Calculated properties

* Ca₂Mg in P4/mmm: r2SCAN magnesium electric field gradient (V_zz) 0.06 ×10²¹ V/m², asymmetry parameter of the electric field gradient at Mg 0.00, Mg NQCC (absolute value) 0.276 MHz, highest-frequency Mg NQR line 0.083 MHz
* SrAuGe in P6₃/mmc: r2SCAN reflectance dip wavelength 580 nm, reflectance R(λ_dip) 50 %
* BeZrTe in Cmmm: r2SCAN+rVV10 Zr 4d partial density of states at the Fermi level per eV per Zr atom 0.49, Te 5s partial density of states at the Fermi level per eV per Te atom 0.006, Te 5p partial density of states at the Fermi level per eV per Te atom 0.14
* C₁₂H₄₄N₄O₁₆P₄ in P-1: r2SCAN+rVV10 energy above the convex hull 100 meV/atom, E_coh per atom 4.19 eV atom⁻¹, crystal density 1.61 g/cm3
* NbFePt₃ in C2/c: r2SCAN per-atom electron population of the occupied Nb(4d) states 4.2, normalized first moment of the occupied Nb 4d projected density of states about E_F -3.21 eV, per-atom electron population of the occupied Fe(3d) states 6.5, normalized first moment of the occupied Fe 3d projected density of states about E_F -3.25 eV, per-atom electron population of the occupied Pt(5d) states 8.9, normalized first moment of the occupied Pt 5d projected density of states about E_F -3.87 eV
* Ca2ScPt3Si4 in P-4m2: r2SCAN plasma energy 4.21 eV, Fermi velocity v_F (rms) 5.20 ×10⁵ m/s, ρλ 15.1 ×10⁻¹⁶ Ω m², lowest Drude plasma frequency 3.13 eV, ħω_p (max) 4.66 eV, best-axis ρλ 12.4 ×10⁻¹⁶ Ω m²
* SrCoO3 in C2/c: r2SCAN+U magnetization M 0.00 μB per atom [experimental value: SrCoO3 (cubic perovskite, Pm-3m): saturation moment per atom = 0.5 μB]
* Ba₅NbN₅ in Pbcm: HSE06 calculated bandgap 1.92 eV